DFT results

| formula | space group | case | functional | result | measured |
|---|---|---|---|---|---|
| ordered K₂Se₀.₅Te₀.₅ | P4/mmm, No. 123 | - | DFT-HSE06 | calculated direct band gap 2.864 eV | - |
| SrWO₄ | Cmc2₁, No. 36 | - | DFT-HSE06 | calculated direct band gap 3.350 eV | - |
| ordered GaP₀.₄As₀.₂Sb₀.₄ | R3m, No. 160 | - | DFT-HSE06 | calculated direct band gap 0.334 eV | - |
| AsCl2Br | P1 | - | DFT-r2SCAN | calculated direct band gap 3.502 eV | - |
| Sc₂AlN₃ | I4/mmm, No. 139 | +2.25% uniaxial strain along [001], other dimensions held | vdW-DF-C09 | calculated direct band gap 0.368 eV | - |
| AuSnAs | R3m | - | DFT-HSE06 | calculated direct band gap 1.397 eV | - |
| BaSe | R3m | - | DFT-HSE06 | calculated direct band gap 3.263 eV | BaSe (NaCl structure, Fm-3m): smallest direct gap = 3.66 eV (2 K, at X) |
| Cd2ZnTe3 | P3m1 | -0.5% biaxial strain in the (0001) plane | DFT-PBEsol | calculated direct band gap 0.657 eV | - |
| Sr₂AlNbO₆ | I4/m, No. 87 | -2.4% uniaxial strain along [110] | DFT-PBEsol | calculated direct band gap 3.073 eV | - |
| ScZnAlO₄ | Imma, No. 74 | on the lattice of ScZnGaO4 | GW (G₀W₀@PBE) | calculated direct band gap 5.035 eV | - |
| OsRuP₄ | P2/m, No. 10 | on the lattice of OsRuAs4 | DFT-HSE06 | calculated direct band gap 1.597 eV | - |
| KAgCl₂ | R3̄m, No. 166 | on the lattice of KAuCl2 | DD-RSH-CAM | calculated direct band gap 8.093 eV | - |
| ordered Sc₀.₅In₀.₂₅Ga₀.₂₅N | P3m1, No. 156 | +0.8% uniaxial strain along [0001] | DFT-HSE06 | calculated direct band gap 2.443 eV | - |
| ordered Mg₀.₂₅Cd₀.₇₅O | P4̄3m, No. 215 | +0.75% uniaxial strain along [110] | HSE12 | calculated direct band gap 2.247 eV; strain energy Es 0.198 meV atom⁻¹; uniaxial stress (tension positive) 0.564 GPa | - |
| Al3B2As5 | Imm2 | -3% biaxial strain in the (100) plane | DFT-HSE06 | calculated direct band gap 1.327 eV; strain energy Es 25.60 meV atom⁻¹; average in-plane stress (tensile positive) -7.457 GPa | - |
| hcp Ar | P6₃/mmc, No. 194 | at 8 GPa | PBE0-1/3 | calculated direct band gap 12.83 eV | Ar (Fm-3m) at ambient pressure: band gap = 14.2 eV (exciton series limit in absorption and reflection) |
| ordered In₀.₂₅Ga₀.₅Al₀.₂₅As | Pmm2, No. 25 | +0.8% biaxial strain in the (001) plane | r2SCANh | calculated direct band gap 1.320 eV | - |
| KLiSe | P6̄m2, No. 187 | on the lattice of KLiS | QSGW | calculated direct band gap 4.794 eV | - |
| Ga5P4As | R3m | on the lattice of Ga5P4Sb | DFT-HSE06 | calculated direct band gap 1.784 eV | GaP0.8As0.2 (alloy, F-43m): smallest direct gap = 2.44 eV (polycrystal, 1e+17 carriers per cm³, 300 K, electroreflectance) |
| Na₂HgSiS₃Te | Cm, No. 8 | - | DD-RSH-CAM | calculated direct band gap 2.545 eV | - |
| Ba₂CdB₂O₆ | C2/m, No. 12 | - | GW (G₀W₀@HSE06) | calculated direct band gap 5.871 eV | - |
| CuZnHgBTe₄ | I4̄, No. 82 | - | DFT-HSE06 | calculated direct band gap 1.098 eV; hole effective mass (harmonic mean over directions) 0.221 m_e | - |
| Pb₄CdTe₅ | I4/mmm, No. 139 | - | DFT-r2SCAN | calculated direct band gap 1.128 eV | - |
| TiNH | F-43m | on the lattice of ZrNH | DFT-HSE06 | calculated direct band gap 1.383 eV | - |